At the DFT (PBEsol) level, SrSbS2Cl [C2/m] (remark: without LO-TO splitting) shows a highest optical phonon frequency at Γ of 319 1/cm.
According to HSE06 hybrid DFT, the platinum boride Pt2B [#58] (remark: without LO-TO splitting) has a highest optical phonon frequency at Γ of 600 1/cm.
At the PET-MAD-S 1.6 (machine-learned potential) level, the lead tin mercury selenide Pb2Sn2HgSe5 [#8] (remark: without LO-TO splitting) shows a highest optical phonon frequency at Γ of 217 1/cm.
At the r2SCAN meta-GGA level, orthorhombic magnesium germanium nitride [#33] (remark: without LO-TO splitting) shows a highest optical phonon frequency at Γ of 794 1/cm.
At the AM05 level, CV2 [P-3m1] (remark: without LO-TO splitting) shows a highest optical phonon frequency at Γ of 706 1/cm.
At the DFT (PBEsol) level, Ti4GaPb intermetallic [#187] (remark: without LO-TO splitting) shows a highest optical phonon frequency at Γ of 303 1/cm.
According to SevenNet-l3i5+D3(BJ) (machine-learned potential), the rubidium potassium niobium oxide Rb2KNbO4 [#121] (remark: without LO-TO splitting) has a highest optical phonon frequency at Γ of 792 1/cm.
At the MACE-MPA-0 (machine-learned potential) level, V2SiO5 [I41/amd] (-1.5% uniaxial strain along [001]) (remark: without LO-TO splitting) shows a highest optical phonon frequency at Γ of 897 1/cm.
According to r2SCAN meta-GGA, PbLi2GeS4 [#121] (remark: without LO-TO splitting) has a highest optical phonon frequency at Γ of 391 1/cm.
According to PET-MAD-S 1.6 (machine-learned potential), ordered Cd0.4Zn0.6O [#8] (remark: without LO-TO splitting) has a highest optical phonon frequency at Γ of 552 1/cm.
At the DFT (PBEsol) level, strontium hexafluorogermanate [#225] (-2.4% biaxial strain in the (111) plane) (remark: without LO-TO splitting) shows a highest optical phonon frequency at Γ of 642 1/cm.
At the BEEF-vdW level, tetragonal platinous sulfide (remark: without LO-TO splitting) shows a highest optical phonon frequency at Γ of 439 1/cm.
At the HSEsol level, the strontium copper fluoride SrCuF4 [#140] (remark: without LO-TO splitting) shows a highest optical phonon frequency at Γ of 509 1/cm.
According to r2SCAN meta-GGA, carborundum [#25] (remark: without LO-TO splitting) has a highest optical phonon frequency at Γ of 887 1/cm. When SiC (3-layer polytype, F-43m) is measured, the highest zone-centre phonon is 795 cm⁻¹ (Raman).
At the DFT (PBEsol) level, NbTi3 intermetallic [#139] (remark: without LO-TO splitting) shows a highest optical phonon frequency at Γ of 253 1/cm.
At the DFT (PBEsol) level, mercury(II) telluride [#216] (remark: without LO-TO splitting) shows a highest optical phonon frequency at Γ of 109 1/cm. As measured, HgTe (zinc blende, F-43m) has a highest zone-centre phonon of 116 cm⁻¹ (film, 1.5 K, resonant Raman scattering).
According to PET-MAD-S 1.6 (machine-learned potential), Ga2In5P5As2 [#160] (+1.5% biaxial strain in the (0001) plane, other dimensions held) (remark: without LO-TO splitting) has a highest optical phonon frequency at Γ of 351 1/cm.
According to PET-MAD-S 1.6 (machine-learned potential), the francium yttrium selenide FrYSe2 [#166] (-0.8% uniaxial strain along [11-20]) (remark: without LO-TO splitting) has a highest optical phonon frequency at Γ of 190 1/cm.
At the PET-MAD-S 1.6+D3(BJ) (machine-learned potential) level, the sodium lutetium bromide Na3LuBr6 [#146] (remark: without LO-TO splitting) shows a highest optical phonon frequency at Γ of 175 1/cm.
At the PET-OMat-S (machine-learned potential) level, ordered BeZn1.5Cd0.5SeTe2 [#5] (-2% uniaxial strain along [100]) (remark: without LO-TO splitting) shows a highest optical phonon frequency at Γ of 456 1/cm.
At the DFT (PBEsol) level, Zn4BeS4Te [#160] (-1.2% uniaxial strain along [11-20]) (remark: without LO-TO splitting) shows a highest optical phonon frequency at Γ of 587 1/cm.
At the DFT (PBEsol) level, ordered AlTe0.5S0.5 [#160] (on the lattice of Ga2TeS) (remark: without LO-TO splitting) shows a highest optical phonon frequency at Γ of 320 1/cm.
At the PET-OMat-S (machine-learned potential) level, Nb4WCN4 [P-6m2] (remark: without LO-TO splitting) shows a highest optical phonon frequency at Γ of 683 1/cm.
According to PET-OMat-S (machine-learned potential), Cd4BeSe3Te2 [#44] (at 3 GPa) (remark: without LO-TO splitting) has a highest optical phonon frequency at Γ of 449 1/cm.
According to r2SCAN+D3(BJ)-ATM, silver thioaluminate [#115] (remark: without LO-TO splitting) has a highest optical phonon frequency at Γ of 474 1/cm.
At the r2SCAN meta-GGA level, the nickel indium germanide Ni3In2Ge [#191] (-0.8% biaxial strain in the (11-20) plane) (remark: without LO-TO splitting) shows a highest optical phonon frequency at Γ of 306 1/cm.
According to HSE03, the manganese aluminum hydride MnAlH6 [#148] (remark: doubtful: it relaxed to a cell whose proportions differ from the given one's by over 8%; without LO-TO splitting) has a highest optical phonon frequency at Γ of 1914 1/cm.
According to r2SCAN meta-GGA, CaScAu2Ga2 intermetallic [#164] (at 2 GPa) (remark: without LO-TO splitting) has a highest optical phonon frequency at Γ of 228 1/cm.
According to r2SCAN meta-GGA, CsCdTlCl6 [P312] (-0.75% biaxial strain in the (0001) plane) (remark: without LO-TO splitting) has a highest optical phonon frequency at Γ of 248 1/cm.
At the DFT (PBEsol) level, V4Ti4C3N [#107] (remark: without LO-TO splitting) shows a highest optical phonon frequency at Γ of 661 1/cm.
At the DFT (PBEsol) level, MgCuAl intermetallic [#74] (remark: without LO-TO splitting) shows a highest optical phonon frequency at Γ of 433 1/cm.
At the DFT (PBEsol) level, the tin carbide Sn2C3 [#119] (remark: without LO-TO splitting) shows a highest optical phonon frequency at Γ of 768 1/cm.